formula  symmetry  case  method  remark  result  measured
monoclinic V-Cr-Fe compound V4CrFe3  C2  -  MACE-MPA-0 (machine-learned potential)  doubtful: the cell and its end members may not have kept one structure  ΔH_mix relative to VCr (Imma) and VFe (Imma) 12.11 meV/atom  -
Cu2HgCl2Br2  C2  -  GFN1-xTB (tight binding)  without LO-TO splitting  ω_max(Γ) 245 cm^-1  -
Mg6TiO8  Fm-3m  -  PBEsol  -  orientationally averaged effective hole mass (harmonic average) 1.991 m_0; G_VRH 101.8 GPa; E_Hill 246.0 GPa; elastic modulus C11 248.5 GPa; elastic modulus C12 86.44 GPa  -
tetragonal Cr-Ir compound CrIr  P4/mmm  -  LDA  -  average volume per atom 12.5 Å^3/atom  -
orthorhombic Al1 B2 In1 P4  Pmm2  -  PET-MAD-S 1.6 (machine-learned potential)  -  ΔEf -0.18 eV/atom  -
SrMg2Cu  R3m  on the lattice of SrMg2Pt  PBEsol  -  density of states within about 0.2 eV of the Fermi energy 0.650 states/eV per atom; mean carrier speed at the Fermi energy 5.504 10⁵ m/s; Drude plasma energy ħω_p averaged over directions 5.208 eV; ħω_p,ab 5.743 eV; c-axis Drude plasma frequency 3.925 eV; ρ × λ (directional average) 12.22 10⁻¹⁶ Ω m²  -
cubic barium antimonide (Ba2Sb)  Fm-3m  constrained to the Ba2As lattice  HSE06  -  density of states within about 0.2 eV of the Fermi energy 0.448 states/eV per atom; mean carrier speed at the Fermi energy 5.242 10⁵ m/s  -
hexagonal tin nitride (SnN)  P-62m  -  SevenNet-0 (machine-learned potential)  without LO-TO splitting  ω_max(Γ) 582 cm^-1  -
hexagonal Pd-Cu-Sn compound PdCu2Sn2  P-6m2  -  rVV10  -  density of states within about 0.2 eV of the Fermi energy 0.326 states/eV per atom  -
tetragonal platinum palladium silicide (PtPdSi4)  P4/mmm  -  PBEsol  -  density of states within about 0.2 eV of the Fermi energy 0.309 states/eV per atom  -
monoclinic silver indium gallium oxide (Ag3In2GaO6)  C2/m  -  RS-DDH  -  theoretical band-gap energy 2.00 eV  -
orthorhombic Mg1 O3 Si1  Ibam  -  r2SCAN  -  electron band mass 0.50 m_0  -
trigonal Al-Ir-Sn compound AlIr2Sn2  P-3m1  -  HSE06  -  elastic modulus C33 256.2 GPa; elastic modulus C44 74.43 GPa; Poisson's ratio (Voigt–Reuss–Hill average) 0.350; vL (polycrystal) 4.489 km s⁻¹; vt (polycrystal) 2.155 km s⁻¹; Debye temperature (elastic) 275.6 K  -
orthorhombic cesium indium bromide (CsInBr3)  Imm2  -  PET-OMat-S+D3(BJ) (machine-learned potential)  -  average volume per atom 43.5 Å^3/atom  -
rhombohedral As1 Ga5 P1 Sb3  R3m  -  PBEsol  -  K0 58 GPa  -
Heusler AuAgZn2  -  -  r2SCAN  -  density of states within about 0.2 eV of the Fermi energy 0.227 states/eV per atom; mean carrier speed at the Fermi energy 14.89 10⁵ m/s; Drude plasma energy ħω_p averaged over directions 9.272 eV; ρ × λ (directional average) 8.580 10⁻¹⁶ Ω m²  -
orthorhombic manganese arsenide (MnAs2)  Pnnm  -  HSE06  -  theoretical band-gap energy 0.00 eV  -
Ba2GeSe4  Ama2  -  SevenNet-0 (machine-learned potential)  without LO-TO splitting  ω_max(Γ) 249 cm^-1  -
tetragonal magnesium zinc oxide (MgZnO2)  P-4m2  -  PBEsol0+SOC  -  theoretical band-gap energy 4.30 eV  MgZnO2 (alloy, P63mc): band gap 4.5 eV (film)
cubic Ir-Ni compound IrNi  Pm-3m  -  PBEsol  -  average volume per atom 12.2 Å^3/atom  -
NiAs-type PdTe  -  uniaxially strained by -2.25% along [0001]  HSE06  -  lowest zone-center optical phonon frequency (negative if imaginary) 70.64 cm^-1  -
tetragonal C2 Ge3 La2 Si1 W4  I4mm  -  PBEsol  -  vL (polycrystal) 5.551 km s⁻¹; vt (polycrystal) 3.223 km s⁻¹; Debye temperature (elastic) 418.4 K  -
cubic Mn-Rh-Ga compound MnRh2Ga  Fm-3m  uniaxially strained by -1.5% along [001]  LDA+SOC  -  magnetic moment per atom 1.02 μB/atom  -
tetragonal Au-Zn-Al compound Au3ZnAl2  P4/mmm  -  PBEsol  -  elastic modulus C33 197.5 GPa; elastic modulus C44 52.15 GPa; Drude plasma energy ħω_p averaged over directions 7.539 eV; ħω_p,ab 8.112 eV; c-axis Drude plasma frequency 6.238 eV; ρ × λ (directional average) 10.92 10⁻¹⁶ Ω m²  -